Calculated properties

CoAg4Al3 (R3m), spins alternating (0001) planes | PBEsol | magnetization M: 0.00 μ_B/atom
Fe-Pd-Pt-Ni compound Fe<sub>3</sub>Pd<sub>3</sub>Pt<sub>2</sub>Ni<sub>2</sub> (Pm, monoclinic) | optB88-vdW | magnetization M: 1.15 μ_B/atom
Ti-Fe-Ga compound TiFe<sub>3</sub>Ga<sub>2</sub> (P4/mmm, tetragonal) | PBEsol | magnetization M: 0.24 μ_B/atom
cubic Laves phase Co<sub>2</sub>Y | LDA | magnetization M: 0.00 μ_B/atom; vs measured: Co2Y (amorphous): saturation moment per atom 1.07 μB (approximate, moment per Co atom)
Rh-Co-Ni-Zn compound Rh<sub>4</sub>CoNiZn<sub>6</sub> (I4/mmm, tetragonal) | r²SCAN | magnetization M: 0.13 μ_B/atom
Mn-Ni compound MnNi<sub>2</sub> (P2<sub>1</sub>/m, monoclinic), [100] axis strained by +3%, remaining dimensions unchanged | r²SCAN (remark: doubtful: the cells may be in different spin or electronic states, so their differences needn't come from the stated change) | magnetization M: 0.07 μ_B/atom
Ti-Ta-Co-Ag compound TiTaCo<sub>4</sub>Ag<sub>2</sub> (P-4m2, tetragonal) | LDA | magnetization M: 0.05 μ_B/atom
Co-Pd compound CoPd<sub>3</sub> (Pmmn, orthorhombic), +−+− spin arrangement | AM05 | magnetization M: 0.00 μ_B/atom; vs measured: CoPd3 (phase not stated): saturation moment per atom 0.85 μB (extrapolated to 0 K and infinite field, magnetic induction)
ZrCrSb (Pnma) | PBEsol+U | magnetization M: 0.00 μ_B/atom
cobalt metaborate (C2/c, monoclinic), parallel spins | N12 | magnetization M: 0.43 μ_B/atom
dicobalt boride (I4/mcm, tetragonal) | revTPSS | magnetization M: 0.77 μ_B/atom; vs measured: net moment 0.54 μB/atom (at a low temperature, by magnetometry, on a single crystal)
MnPdO<sub>4</sub> (manganese palladium oxide) (C2/m, monoclinic) | vdW-DF2 | magnetization M: 0.50 μ_B/atom
La2Rh4FeSb3 (P-4m2) | PBEsol | magnetization M: 0.31 μ_B/atom
MnGa2SbO8 (Cmmm), at 20 GPa | r²SCAN | magnetization M: 0.17 μ_B/atom
lead iron tantalate (P4/mmm, tetragonal) | mBEEF (remark: not the ground state; doubtful: the k-mesh, or the interpolation on it, may be too coarse) | magnetization M: 0.49 μ_B/atom
Mn<sub>2</sub>V<sub>3</sub>AlS<sub>8</sub> (manganese vanadium aluminum sulfide) (R-3m, rhombohedral), at the lattice parameters of Mn<sub>2</sub>Cr<sub>3</sub>AlS<sub>8</sub> | r2SCAN+rVV10 | magnetization M: 0.29 μ_B/atom
HfTa<sub>2</sub>VO<sub>8</sub> (hafnium tantalum vanadium oxide) (C222, orthorhombic), at 9 GPa | r²SCAN | magnetization M: 0.22 μ_B/atom
TiZrVS<sub>6</sub> (titanium zirconium vanadium sulfide) (P3m1, trigonal) | rev-vdW-DF2 | magnetization M: 0.11 μ_B/atom
Fe-Co-Mn compound Fe<sub>4</sub>CoMn<sub>3</sub> (P4/mmm, tetragonal) | HSE06 | magnetization M: 3.27 μ_B/atom
Mn3Si (P63/mmc), on the lattice of Mn3Ge | HISS | magnetization M: 2.61 μ_B/atom
iron chromium sulfide (Fd-3m, cubic), uniaxially strained by +0.5% along [001] | PBEsol | magnetization M: 0.29 μ_B/atom; vs measured: unstrained FeCr2S4 (spinel, Fd-3m): saturation moment per atom 0.227 μB
Co-Sn compound Co<sub>7</sub>Sn (Fm-3m, cubic) | r²SCAN | magnetization M: 1.46 μ_B/atom
Cr<sub>2</sub>OSBr<sub>2</sub> (Pmmn, orthorhombic), at 0.5 GPa | TM | magnetization M: 1.00 μ_B/atom
FeRh<sub>2</sub>S<sub>4</sub> (iron rhodium sulfide) (P-1, triclinic), uniaxially strained by -1% along [001] | PBEsol | magnetization M: 0.00 μ_B/atom
CuMoFe2Pt4 (P4/mmm), +1.5% biaxial strain in the (001) plane, other dimensions held | HSE06 | magnetization M: 0.95 μ_B/atom
GdPd<sub>2</sub>Si<sub>2</sub> (gadolinium palladium silicide) (I4/mmm, tetragonal) | PBEsol | magnetization M: 1.41 μ_B/atom
NbVF<sub>6</sub> (niobium vanadium fluoride) (Fm-3m, cubic) | MS0 (remark: not the ground state) | magnetization M: 0.25 μ_B/atom
Sc<sub>2</sub>FeZn<sub>4</sub>Ge<sub>2</sub> (scandium iron zinc germanide) (I4/mmm, tetragonal), ferromagnetic (001) sheets with alternating magnetization | HSE06 | magnetization M: 0.00 μ_B/atom
Cs<sub>2</sub>NpBr<sub>6</sub> (cesium neptunium bromide) (Fm-3m, cubic) | sX-LDA | magnetization M: 0.33 μ_B/atom
Co-Pt-Ni compound Co<sub>2</sub>PtNi<sub>3</sub> (P3m1, trigonal), -1.2% (0001) biaxial strain | TASK | magnetization M: 1.05 μ_B/atom
Fe-Co-Ga compound FeCo<sub>2</sub>Ga (Fm-3m, cubic) | WC | magnetization M: 1.25 μ_B/atom; vs measured: saturation moment per atom 1.3 μB (low temperature compared to Tc, SQUID magnetometry)
Ba4TiRu3O12 (R-3m), at 7.5 GPa | MS1 | magnetization M: 0.20 μ_B/atom